Co2 Ir2 Ni1 in Cm, #8 by TM (remark: doubtful: it includes the strain energy of another functional's geometry) → enthalpy of mixing ΔH_mix from the I4/m end members Ir4Ni and Co4Ni 38.98 meV atom⁻¹
La4Cu2LiZnSi4 in Imm2 by DFT (PBEsol) → volume 21.3 Å3/atom
8H-zinc sulphide, at 3 GPa by DD-RSH-CAM → calculated smallest direct gap 4.275 eV [observed: ZnS (8H, P63mc) at ambient pressure: band gap 3.83 eV]
InAlPSb in P-4m2 by PET-OMAD-S (machine-learned potential) → formation energy -0.18 eV/atom
Ba2 Pt1 Se1 in R-3m, #166 by mBJ (remark: doubtful) → direction-averaged hole mass mh (harmonic mean) 0.452 m₀
Mg1 Se3 Te2 Zn4 in R3m, #160 by TASK → direction-averaged hole mass mh (harmonic mean) 0.340 m₀
ordered In0.5Al0.5P in Pmm2, #25 by DFT (PBEsol) → calculated smallest direct gap 1.363 eV [observed: In0.5Al0.5P (zincblende random alloy, F-43m): smallest direct gap 2.6 eV (film, low-temperature optical absorption)]
Al3 B1 N3 P1 in P3m1, #156, constrained to the Ga3BN3P lattice by HISS → calculated Eg 2.76 eV
NaHF in C2/m by rev-vdW-DF2 → formation energy -1.82 eV/atom
Cd2 S1 Se2 Te1 Zn2 in P1, #1 by r2SCAN meta-GGA (remark: without LO-TO splitting) → maximum zone-center phonon frequency (no LO-TO splitting) 285 cm^-1
As1 N1 Ti2 in R3m, #160 by MACE-MPA-0 (machine-learned potential) → volume 12.8 Å3/atom
MgPtNiZn in I-4m2 by rSCAN (remark: doubtful: it includes the strain energy of another functional's geometry) → formation energy -0.51 eV/atom